Calculated properties

When delafossite CuRhO2 [R-3m, no. 166] is calculated with r2SCAN meta-GGA, the mean atomic volume is 12 Å³/atom. Experimentally, it has a volume of 11.71 Å³/atom (diffraction).
We ran r2SCAN+U on Fr2Ti2O5 [C2/m, no. 12] and found that its mean atomic volume is 19 Å³/atom.
When RbEuO2 [R-3m, no. 166] is calculated with r2SCAN meta-GGA, the mean atomic volume is 18 Å³/atom. When it is measured, the volume is 17.98 Å³/atom (diffraction).
We ran r2SCAN meta-GGA on LuTa3O9 [P21/m] and found that its mean atomic volume is 12 Å³/atom.
We ran r2SCAN+U on SrCo4O8 [C2/m, no. 12] and found that its mean atomic volume is 12 Å³/atom.
When CdAs2O6 [P-31m, no. 162] is calculated with r2SCAN meta-GGA, the mean atomic volume is 11 Å³/atom. In experiments on it, the volume is 10.91 Å³/atom (293 K, diffraction).
When SrCa2CuF8 [P-1, no. 2] is calculated with r2SCAN meta-GGA, the mean atomic volume is 14 Å³/atom.
We ran r2SCAN meta-GGA on ScNiP [Pnma] and found that its mean atomic volume is 14 Å³/atom.
We ran r2SCAN meta-GGA on BaAl4O7 [C2/c, no. 15] and found that its mean atomic volume is 14 Å³/atom.
When NaCdVO4 [Cmcm, no. 63] is calculated with r2SCAN meta-GGA, the mean atomic volume is 13 Å³/atom. When NaCdVO4 (Cmcm) is measured, the volume is 13.19 Å³/atom (diffraction).
We ran r2SCAN meta-GGA on Cs2Na2IrO4 [C2/m, no. 12] and found that its mean atomic volume is 18 Å³/atom.
We ran r2SCAN+U on Sr5Cr5O14 [R-3m, no. 166] and found that its mean atomic volume is 13 Å³/atom.
We ran r2SCAN+rVV10 on Be2(BO3)(OH)·H2O [P1, no. 1] and found that its mean atomic volume is 8 Å³/atom.
When LaGaO3 [Imma, no. 74] is calculated with r2SCAN meta-GGA, the mean atomic volume is 12 Å³/atom. As measured, LaGaO3 (Pnma) has a volume of 11.74 Å³/atom (diffraction).
We ran r2SCAN meta-GGA on Zn4MnSe5 [Cm, no. 8] and found that its mean atomic volume is 23 Å³/atom.
We ran r2SCAN+rVV10 on BiInSe2 [R3m, no. 160] and found that its mean atomic volume is 29 Å³/atom.
When FeB-type ZrGe is calculated with r2SCAN meta-GGA, the mean atomic volume is 19 Å³/atom.
We ran r2SCAN meta-GGA on LaMoO5 [P2_1/c, no. 14] and found that its mean atomic volume is 16 Å³/atom.
We ran r2SCAN meta-GGA on La13Gd3O24 [C2, no. 5] and found that its mean atomic volume is 18 Å³/atom.
When PoO2 [Fm-3m, no. 225] is calculated with r2SCAN meta-GGA, the mean atomic volume is 14 Å³/atom. Experimentally, it has a volume of 15.33 Å³/atom (diffraction).
When Ti6Al2C [Fm-3m, no. 225] is calculated with r2SCAN meta-GGA, the mean atomic volume is 15 Å³/atom.
We ran r2SCAN+U on Sr2AlWO6 [I4/mmm, no. 139] and found that its mean atomic volume is 12 Å³/atom.
We ran r2SCAN meta-GGA on HgZnO2 [I-42d, no. 122] and found that its mean atomic volume is 14 Å³/atom.
We ran r2SCAN+rVV10 on Cs2CoSe2 [Ibam, no. 72] and found that its mean atomic volume is 34 Å³/atom.
When Ba4BiAsO [I4mm, no. 107] is calculated with r2SCAN+rVV10, the mean atomic volume is 35 Å³/atom.
We ran r2SCAN+U on Ag6NiF12 [R-3, no. 148] and found that its mean atomic volume is 14 Å³/atom.
We ran r2SCAN+rVV10 on LaO(NO3) [Pcca] and found that its mean atomic volume is 13 Å³/atom.
We ran r2SCAN meta-GGA on GdY3O6 [C2, no. 5] and found that its mean atomic volume is 15 Å³/atom.
We ran r2SCAN meta-GGA on quadruple perovskite AgCu3V4O12 and found that its mean atomic volume is 10 Å³/atom. Experimentally, it has a volume of 9.64 Å³/atom (300 K, diffraction).
We ran r2SCAN meta-GGA on CuBO2 [I-42d, no. 122] and found that its mean atomic volume is 8 Å³/atom.
When GaTeCl [Pnnm, no. 58] is calculated with r2SCAN+rVV10, the mean atomic volume is 29 Å³/atom. Measurements on it find a volume of 28.80 Å³/atom (diffraction).
We ran r2SCAN meta-GGA on ZnBe2Te3 [Cc, no. 9] and found that its mean atomic volume is 24 Å³/atom.